Simulation summary

With PBEsol, we obtain for a neutral V_S center in cubic OSSn in P213, #198 (24-site supercell) a mean outward shift of the defect site's first shell of neighbours of -0.106 Å and a largest shift of a host atom of 0.284 Å.
With HSE06, we obtain for an atomically thin sheet of rhombohedral BiS3Sb in R3m, #160 (1-layer) a computed band gap of 1.44 eV.
Calculations on the (11-20) surface of CuPt-ordered In2PAs in R3m (10.6 Å film) with revPBE (remark: doubtful: it includes the strain energy of another functional's geometry) yield a surface energy of 0.41 J/m2.
With r2SCAN, we obtain for CuAgO in Cmme an energy of formation of -0.36 eV/atom.
Calculations on TaNb3N4O4 in Cm with vdW-DF-cx (remark: doubtful) yield a mean electron mass of 1.50 m_e.
With MACE-MPA-0 (machine-learned potential), we obtain for a neutral In vacancy in InAlO3 in R32 (40-atom cell, from the pure elements) a defect formation energy of 6.35 eV.
With PBEsol, we obtain for the trigonal LuN3Sc2(10-10) surface in P-3m1, #164 (slab thickness = 8.4 Å) a density of states within about 0.2 eV of the Fermi level of 0.290 states/eV per atom.
With PBEsol, we obtain for tetragonal HfN4Ti2Zr in I4/mmm, #139 an energy of formation of -1.91 eV/atom.
With PBEsol, we obtain for the wurtzite aluminium antimonide(11-20) surface (slab thickness = 8.7 Å) an electron affinity of 3.83 eV. In the lab, AlSb (zincblende, F-43m) shows an electron affinity of 3.65 eV.
Calculations on the (11-20) surface of HfZr in P-6m2 (16.1 Å film) with r²SCAN+rVV10 yield a computed band gap of 0.00 eV.
With rev-vdW-DF2, we obtain for orthorhombic tin(II) oxide in Pbcm, #57 a volume of 18.2 Å³/atom. Experimentally, SnO (P4/nmm) has a volume of 17.48 Å³/atom (diffraction).
Calculations on the tetragonal ordered Sn0.5Ge0.5O2(110) surface in I41md, #109 (slab thickness = 4.6 Å) with PBE (remark: doubtful: it includes the strain energy of another functional's geometry) yield a surface energy of 0.75 J/m2.
With r2SCAN, we obtain for hcp zinc metal in P63/mmc, #194 a volume of 14.2 Å³/atom. In experiments on it, the volume is 15.21 Å³/atom (diffraction).
With PBEsol, we obtain for a Ga_Sn center (next to 1 Ge and 3 Si) in trigonal ordered Sn0.25Ge0.375Si0.375 in P3m1, #156 (1 out of 8) a lattice constant a of 4.065 Å, a lattice constant c of 13.44 Å, a mean distance from the doped site to its 4 nearest neighbours of 2.415 Å and a change in volume per atom of -1.661 %.
With LDA, we obtain for monoclinic Hf3Pb4S12Zr in Pm, #6 a volume of 22.1 Å³/atom.
Calculations on rhombohedral ordered Ga1.5Al0.5S3 in R3, #146 with PBEsol yield a computed band gap of 1.10 eV.